When HfSiO (P4/nmm) is calculated with revPBE (remark: doubtful), the DOS within ~0.2 eV of E<sub>F</sub> is 0.158 states/eV per atom.

We ran PBEsol on NiPd (R-3m) and found that its DOS within ~0.2 eV of E<sub>F</sub> is 1.580 states/eV per atom, its avg. Fermi velocity v<sub>F</sub> is 2.965 10⁵ m/s, its degree of spin polarisation around E<sub>F</sub> is -76.16 % and its largest local magnetic moment (spin contribution) is 0.841 μB.

When MgPbSe<sub>2</sub> (P4mm) (under 2 GPa pressure) is calculated with rVV10 (remark: doubtful), the DOS within ~0.2 eV of E<sub>F</sub> is 0.040 states/eV per atom.

When CdSiN2 (P-6m2) (on the lattice of ZnSiN2) is calculated with PBE+D3(BJ), the DOS within ~0.2 eV of E<sub>F</sub> is 0.351 states/eV per atom and the avg. Fermi velocity v<sub>F</sub> is 5.562 10⁵ m/s.

When Sn2Si3Ge5 (Cm) (+2.4% biaxial strain in the (100) plane, other dimensions held) is calculated with PBE (remark: doubtful), the DOS within ~0.2 eV of E<sub>F</sub> is 0.023 states/eV per atom.

We ran optB88-vdW on CSi9 (Cm) and found that its DOS within ~0.2 eV of E<sub>F</sub> is 0.029 states/eV per atom.

When ordered WGe<sub>0.5</sub>Si<sub>1.5</sub> (Amm2) is calculated with r2SCAN+rVV10 (remark: doubtful: the k-mesh, or the interpolation on it, may be too coarse), the DOS within ~0.2 eV of E<sub>F</sub> is 0.092 states/eV per atom.

When a freestanding sheet of indium antimonide is calculated with PBE+D3(BJ) (remark: doubtful), the DOS within ~0.2 eV of E<sub>F</sub> is 0.299 states/eV per atom.

When WMo3N4 (P-6m2) is calculated with PBE, the DOS within ~0.2 eV of E<sub>F</sub> is 0.368 states/eV per atom, the Voigt–Reuss–Hill shear modulus is 213.9 GPa, the polycrystalline Young's modulus (Hill) is 533.5 GPa, the stiffness matrix element C11 is 609.1 GPa, the stiffness matrix element C12 is 215.0 GPa and the stiffness matrix element C13 is 198.0 GPa.

When V6PtPd (Pm-3) (+1.5% biaxial strain in the (001) plane, other dimensions held) is calculated with PBEsol, the DOS within ~0.2 eV of E<sub>F</sub> is 1.436 states/eV per atom, the strain energy per atom is 9.575 meV/atom and the average in-plane normal stress (+ tensile, − compressive) is 7.529 GPa.

When cubic CeTl3F6 (Fm-3m, cubic) (at a pressure of 1.5 GPa) is calculated with PBEsol, the DOS within ~0.2 eV of E<sub>F</sub> is 0.472 states/eV per atom, the degree of spin polarisation around E<sub>F</sub> is 61.28 % and the largest local magnetic moment (spin contribution) is 0.639 μB.

We ran PBE on ordered Zr<sub>0.5</sub>Ti<sub>0.5</sub>Si<sub>2</sub> (Amm2) (under 8 GPa pressure) and found that its DOS within ~0.2 eV of E<sub>F</sub> is 0.217 states/eV per atom.

When SrZrPt2Ga2 (Imm2) (at 0.5 GPa) is calculated with r²SCAN, the DOS within ~0.2 eV of E<sub>F</sub> is 0.547 states/eV per atom.

We ran r²SCAN on CdPd2 (Fd-3m) (remark: doubtful) and found that its DOS within ~0.2 eV of E<sub>F</sub> is 0.558 states/eV per atom.

When FeCo<sub>2</sub>NiB<sub>2</sub> (Fmm2) is calculated with WC, the DOS within ~0.2 eV of E<sub>F</sub> is 1.001 states/eV per atom, the degree of spin polarisation around E<sub>F</sub> is -49.56 % and the largest local magnetic moment (spin contribution) is 2.049 μB.

When TaNbN2 (Pmma) (-1% uniaxial strain along [010]) is calculated with LAK, the DOS within ~0.2 eV of E<sub>F</sub> is 0.141 states/eV per atom.

When ordered Sn<sub>0.5</sub>Ge<sub>0.3</sub>Si<sub>0.2</sub> (Cm) is calculated with PBEsol (remark: doubtful), the DOS within ~0.2 eV of E<sub>F</sub> is 0.052 states/eV per atom.

When WMo4 (I4/m) (+1% biaxial strain in the (100) plane) is calculated with LDA, the DOS within ~0.2 eV of E<sub>F</sub> is 0.577 states/eV per atom, the strain energy per atom is 4.314 meV/atom and the average in-plane normal stress (+ tensile, − compressive) is 4.965 GPa.

When Ni<sub>3</sub>Sn<sub>2</sub>Sb<sub>2</sub> (C2/m) (-3% strain applied along the [001] axis) is calculated with r²SCAN, the DOS within ~0.2 eV of E<sub>F</sub> is 0.394 states/eV per atom, the strain energy per atom is 6.158 meV/atom and the applied uniaxial stress (σ > 0 for tension) is -3.768 GPa.

We ran PBEsol on Co<sub>3</sub>PtSi<sub>4</sub> (R3) (under +3.6% shear between [0001] and [1-100]) and found that its DOS within ~0.2 eV of E<sub>F</sub> is 0.433 states/eV per atom, its strain energy per atom is 3.901 meV/atom and its shear component of the stress tensor is 2.980 GPa.

When Sn<sub>2</sub>V<sub>2</sub>Te<sub>5</sub> (P-3m1) (in the Ge<sub>2</sub>V<sub>2</sub>Te<sub>5</sub> lattice) is calculated with LDA, the DOS within ~0.2 eV of E<sub>F</sub> is 0.816 states/eV per atom, the degree of spin polarisation around E<sub>F</sub> is 92.22 % and the largest local magnetic moment (spin contribution) is 2.574 μB.

We ran PBE on FePtPdNi (Pmmm) and found that its DOS within ~0.2 eV of E<sub>F</sub> is 0.868 states/eV per atom, its avg. Fermi velocity v<sub>F</sub> is 2.956 10⁵ m/s, its degree of spin polarisation around E<sub>F</sub> is -58.88 % and its largest local magnetic moment (spin contribution) is 3.185 μB.

We ran BLYP on BaLaSn<sub>2</sub>O<sub>6</sub> (R32) (under 12 GPa pressure) and found that its DOS within ~0.2 eV of E<sub>F</sub> is 0.105 states/eV per atom.

We ran PBEsol on Sn3Si5 (P3m1) and found that its DOS within ~0.2 eV of E<sub>F</sub> is 0.219 states/eV per atom.

When unstrained HfTaC2 (alloy, Fm-3m) is measured, the Young's modulus is 559.3 GPa. When HfTaC<sub>2</sub> (P4/mmm) (in the VTaC<sub>2</sub> lattice) is calculated with PBEsol, the DOS within ~0.2 eV of E<sub>F</sub> is 0.244 states/eV per atom, the avg. Fermi velocity v<sub>F</sub> is 8.358 10⁵ m/s, the Voigt–Reuss–Hill shear modulus is 304.9 GPa, the polycrystalline Young's modulus (Hill) is 763.7 GPa, the stiffness matrix element C11 is 886.8 GPa and the stiffness matrix element C12 is 456.6 GPa.

We ran PBE on HfZr<sub>2</sub>CN<sub>2</sub> (I4mm) and found that its DOS within ~0.2 eV of E<sub>F</sub> is 0.254 states/eV per atom, its directionally averaged bare plasma frequency is 6.280 eV, its ω<sub>p</sub> (basal plane) is 7.009 eV, its free-carrier plasma energy in the c direction is 4.481 eV, its (ρλ)_avg over directions is 10.76 10⁻¹⁶ Ω m² and its basal-plane ρλ is 8.796 10⁻¹⁶ Ω m².

When TaAsCl (R3m) (under +3.6% shear between [1-100] and [0001]) is calculated with rev-vdW-DF2, the DOS within ~0.2 eV of E<sub>F</sub> is 0.559 states/eV per atom, the avg. Fermi velocity v<sub>F</sub> is 3.528 10⁵ m/s, the strain energy per atom is 0.984 meV/atom and the shear component of the stress tensor is 0.452 GPa.

We ran PBEsol on PtPdTe<sub>4</sub> (P2/m) ((001) in-plane biaxial strain of -1%) and found that its DOS within ~0.2 eV of E<sub>F</sub> is 0.451 states/eV per atom, its strain energy per atom is 1.729 meV/atom and its average in-plane normal stress (+ tensile, − compressive) is -1.148 GPa.

When bismuth oxytelluride (I4/mmm) is calculated with PBEsol, the DOS within ~0.2 eV of E<sub>F</sub> is 0.046 states/eV per atom.

We ran PBEsol on Ni<sub>4</sub>NbZrSi<sub>4</sub> (Cmmm) and found that its DOS within ~0.2 eV of E<sub>F</sub> is 0.601 states/eV per atom.

When hexagonal dicobalt germanide is calculated with PBEsol, the DOS within ~0.2 eV of E<sub>F</sub> is 1.114 states/eV per atom.

When HfAl (P-6m2) is calculated with r²SCAN, the DOS within ~0.2 eV of E<sub>F</sub> is 0.999 states/eV per atom and the avg. Fermi velocity v<sub>F</sub> is 4.097 10⁵ m/s.